Ca4P2O (space group I4/mmm), (100) surface, 9.0 Å film
functional: PBEsol0
ionisation energy: 3.6 eV

trigonal EuInCdSb2 (space group P3m1)
functional: r2SCAN meta-GGA
total magnetic moment per atom: 1.4 μB per atom

monoclinic In6TeSSe4 (space group Cm)
functional: HSE06@PBE
theoretical smallest direct gap: 1.361 eV

gamma-Ge3N4 (space group Fd-3m), Sn_Ge (6-fold site), 1 out of 12
functional: DFT (PBEsol)
theoretical width of the largest electronic gap close to EF: 1.606 eV
theoretical energy of the lowest unoccupied state relative to the highest occupied state: 1.606 eV

monoclinic HfW2NbO8 (space group P2/m), V_O⁰ (next to 2 Nb and 1 W), 24 atoms per supercell, pure elements as reference
functional: WC
remark: doubtful: it includes the strain energy of another functional's geometry
E_f: 5.9 eV

orthorhombic ordered NiSn0.125Ge0.125Si0.75 (space group Amm2)
functional: DFT-LDA
remark: doubtful: it includes the strain energy of another functional's geometry
formation energy per atom: -0.4 eV/atom

Mo6GaAs (space group Pm-3), Sn substituting for As, 1 in 4
functional: DFT (PBE)
lattice parameter a: 4.980 Å
average nearest-neighbor distance at the 12-coordinate dopant site: 2.836 Å
relative change in volume per atom: 1.294 %

rutile TiO2(001) surface (space group P4_2/mnm), 7.4 Å thick
functional: HSE06 hybrid DFT
ionisation energy: 6.7 eV
experimental value: ionisation energy = 7.57 eV (single crystal, (001) face, UPS work function plus XPS valence-band edge)